{"compound": "Ba₄H₄ICl₃", "space_group": "#107", "method": "DFT (r2SCAN)", "average volume per atom [Å^3/atom]": 25}
{"compound": "hexagonal ZrO", "space_group": "P-62m", "method": "HSE03", "average volume per atom [Å^3/atom]": 13, "experiment": "ZrO (Fm-3m): volume = 12.33 Å³/atom (diffraction)"}
{"compound": "LaAgPb", "space_group": "P63mc", "method": "DFT (r2SCAN)", "average volume per atom [Å^3/atom]": 28}
{"compound": "NaAlS₂", "space_group": "#166", "method": "MS-B86bl", "average volume per atom [Å^3/atom]": 18}
{"compound": "PdAg", "space_group": "Pm-3m", "method": "OFR2", "average volume per atom [Å^3/atom]": 16}
{"compound": "TaReS₃Te", "space_group": "#156", "method": "r2SCAN+D3(BJ)", "average volume per atom [Å^3/atom]": 20}
{"compound": "TlLaHgBr₆", "space_group": "#149", "system": "1 GPa", "method": "hybrid DFT (HSE06)", "average volume per atom [Å^3/atom]": 37}
{"compound": "ordered Cd₀.₅Hg₀.₅O", "space_group": "#166", "method": "DFT (LDA)", "average volume per atom [Å^3/atom]": 16, "experiment": "Cd0.5Hg0.5O (C2/m): volume = 15.04 Å³/atom (diffraction)"}
{"compound": "VIrPb", "space_group": "#216", "method": "hybrid DFT (HSE06)", "average volume per atom [Å^3/atom]": 19}
{"compound": "M'-type yttrium orthotantalate", "system": "ε_biax = -1.5% in the (010) plane", "method": "DFT (r2SCAN)", "average volume per atom [Å^3/atom]": 12, "experiment": "unstrained YTaO4 (P2/c): volume = 12.22 Å³/atom (diffraction)"}
{"compound": "CuF3", "space_group": "P6322", "system": "-1% biaxial strain in the (10-10) plane", "method": "BLYP+D3(BJ)", "average volume per atom [Å^3/atom]": 11}
{"compound": "KLiPdCl₆", "space_group": "#149", "method": "DFT (r2SCAN)", "average volume per atom [Å^3/atom]": 27}
{"compound": "HgGaAlTe₂Se₂", "space_group": "#5", "method": "DFT-PBEsol", "average volume per atom [Å^3/atom]": 28}
{"compound": "stannite Cu2ZnSiTe4", "space_group": "I-42m", "method": "MS1", "average volume per atom [Å^3/atom]": 26}
{"compound": "rock-salt gallium mononitride", "method": "GFN1-xTB (tight binding)", "average volume per atom [Å^3/atom]": 11, "experiment": "GaN (P63mc): volume = 11.52 Å³/atom (diffraction)"}
{"compound": "ScHf2Ir3", "space_group": "P4/mmm", "method": "PET-OMAD-S (machine-learned potential)", "average volume per atom [Å^3/atom]": 17}
{"compound": "Ag2CdGeSe3Te", "space_group": "Cm", "system": "+0.8% biaxial strain in the (010) plane", "method": "PET-OMat-S (machine-learned potential)", "average volume per atom [Å^3/atom]": 29}
{"compound": "ordered CuS₀.₅Te₀.₅", "space_group": "#160", "method": "PET-OMAD-S (machine-learned potential)", "average volume per atom [Å^3/atom]": 20}
{"compound": "SC16 GaAs", "space_group": "Pa-3", "method": "GFN1-xTB (tight binding)", "average volume per atom [Å^3/atom]": 22, "experiment": "GaAs (F-43m): volume = 22.59 Å³/atom (diffraction)"}
{"compound": "NbVAu2", "space_group": "P4/mmm", "system": "-1.5% biaxial strain in the (110) plane", "method": "DFT (r2SCAN)", "average volume per atom [Å^3/atom]": 16}
{"compound": "Pt₅Ge", "space_group": "#2", "method": "DFT-PBEsol", "average volume per atom [Å^3/atom]": 15}
{"compound": "Mo₂NiRh", "space_group": "#65", "method": "hybrid DFT (HSE06)", "average volume per atom [Å^3/atom]": 14}
{"compound": "Ru₂CoAl₄", "space_group": "#166", "system": "+2% strain applied along the [112̄0] axis", "method": "PET-OMat-S (machine-learned potential)", "average volume per atom [Å^3/atom]": 15}
{"compound": "MgLa₃O", "space_group": "#221", "method": "LAK", "average volume per atom [Å^3/atom]": 28}
{"compound": "Ag2YGaSe4", "space_group": "I-4", "method": "hybrid DFT (HSE06)", "average volume per atom [Å^3/atom]": 28}
{"compound": "Sc₂AlHg", "space_group": "#225", "method": "DFT (LDA)", "average volume per atom [Å^3/atom]": 19}
{"compound": "ZnPtSn", "space_group": "F-43m", "method": "PET-MAD-S 1.6 (machine-learned potential)", "average volume per atom [Å^3/atom]": 20}
{"compound": "Sr₃AsBr₃", "space_group": "#221", "method": "hybrid DFT (HSE06)", "average volume per atom [Å^3/atom]": 35}
{"compound": "Cd2Hg2SSe3", "space_group": "Pm", "method": "r2SCAN-L", "average volume per atom [Å^3/atom]": 29}
{"compound": "Ba₂Y₂LiAg₃", "space_group": "#107", "method": "SevenNet-l3i5 (machine-learned potential)", "average volume per atom [Å^3/atom]": 30}
{"compound": "SnPbTi₂O₆", "space_group": "#99", "method": "MACE-MPA-0+D3(BJ) (machine-learned potential)", "average volume per atom [Å^3/atom]": 14}
{"compound": "Hf₂ZnN", "space_group": "#166", "method": "hybrid DFT (HSE06)", "average volume per atom [Å^3/atom]": 16}